First-principles data

- NaLi2BiBr6 (space group R-3), +2.25% biaxial strain in the (0001) plane: PET-MAD-S 1.6+D3(BJ) (machine-learned potential) elastic strain energy 3.527 meV per atom, mean in-plane stress (negative in compression) 0.864 GPa
- AlAu2InSe4 (space group I-4): r2SCAN+D4 atomic volume 26 Å3/atom
- hexagonal iron germanide, +3% isotropic strain within the (10-10) plane: WC magnetic moment 0.7 μB per atom; vs experimental value: unstrained FeGe (cubic B20, P213): saturation moment per atom 0.5 μB
- Cu2S4V (space group P-42m), +2.4% (001) biaxial strain, out-of-plane dimension fixed: r2SCAN+D3(BJ) average nearest-neighbor distance 2.204 Å, minimum distance from V to its nearest neighbors 2.173 Å, d_max from V to its first coordination shell 2.173 Å
- CrHf2N (space group Immm): HSE (remark: doubtful: it relaxed to a cell whose proportions differ from the given one's by over 8%) theoretical E_gap 0.0 eV
- Al4As3BP2 (space group R3m): GGA-PBEsol theoretical min. direct gap 0.545 eV
- ordered AlSb0.75As0.25 (space group R-3m), external pressure of 3 GPa: r2SCAN+SOC atomic volume 21 Å3/atom
- IrCu2Al3 (space group P-3m1): HSE atomic volume 13 Å3/atom
- AlCuSe4Sn (space group I-4): r²SCAN heat of formation -0.6 eV per atom
- FeHfNb (space group Imma): SG4 density of states within about 0.2 eV of the Fermi energy 0.849 states/eV per atom, Voigt–Reuss–Hill shear modulus 66.58 GPa, aggregate Young's modulus Y (VRH) 178.1 GPa, ν_H 0.338, longitudinal sound speed in the polycrystalline material 4.928 km/s, polycrystalline transverse sound velocity 2.439 km/s
- BaIrO6Si (space group P312), +2% strain along [11-20], no Poisson relaxation: vdW-DF-C09 magnetic moment 0.1 μB per atom
- Ca2MoO5 (space group C2): PET-OMAD-S (machine-learned potential) Voigt–Reuss–Hill shear modulus 29.73 GPa, aggregate Young's modulus Y (VRH) 79.22 GPa, ν_H 0.332, longitudinal sound speed in the polycrystalline material 5.740 km/s, polycrystalline transverse sound velocity 2.876 km/s, Debye temperature (elastic) 391.3 K
- AlCu6Mg (space group Fm-3m): WC heat of formation -0.1 eV per atom
- 2H-niobium disulphide: LDA density of states within about 0.2 eV of the Fermi energy 0.856 states/eV per atom
- Al3AsP2 (space group I-4m2), +1.5% (001) biaxial strain, out-of-plane dimension fixed: Hartree-Fock theoretical E_gap 7.7 eV
- CuRhScZr (space group F-43m), +2.25% (001) biaxial strain, out-of-plane dimension fixed: vdW-DF3-opt2 density of states within about 0.2 eV of the Fermi energy 0.789 states/eV per atom, Fermi-surface average of v_F 3.745 10⁵ m/s, elastic strain energy 13.93 meV per atom, mean in-plane stress (negative in compression) 5.970 GPa
- tantalum(V) oxide (space group Pmmn), uniaxial strain ∥ [010]: -3%: MN15 theoretical E_gap 5.7 eV; vs experimental value: unstrained Ta2O5 (phase not stated): band gap 4.2 eV (300 K)
- Sb2Se2Te (space group R-3m), external pressure of 6 GPa: r2SCAN+D4 (remark: doubtful: so small a gap may close between the k-points) theoretical E_gap 0.0 eV
- Ag2AuZn (space group I-4m2): GGA-PBEsol orientation-averaged ρλ product 8.604 10⁻¹⁶ Ω m², ab-plane ρ × λ 8.967 10⁻¹⁶ Ω m², ρ_0λ along c 7.961 10⁻¹⁶ Ω m², ν_H 0.417
- BaCaO8W2 (space group I-4m2): r2SCAN+rVV10 atomic volume 17 Å3/atom
- Al2BOs2Y (space group P4/mmm): GGA-PBEsol heat of formation -0.5 eV per atom
- Au2Br4CsRb5 (space group C2/m): evGW@r2SCAN theoretical E_gap 6.0 eV
- As3Ga8PSb4 (space group R3m): GGA-PBEsol (remark: without LO-TO splitting) highest-frequency Γ mode without LO–TO splitting 342 cm^-1
- CdPdRhSc (space group F-43m), lattice parameters set to ScRhNiCd values: HSE lowest ω_opt(Γ) (< 0 if imaginary) 157.8 cm^-1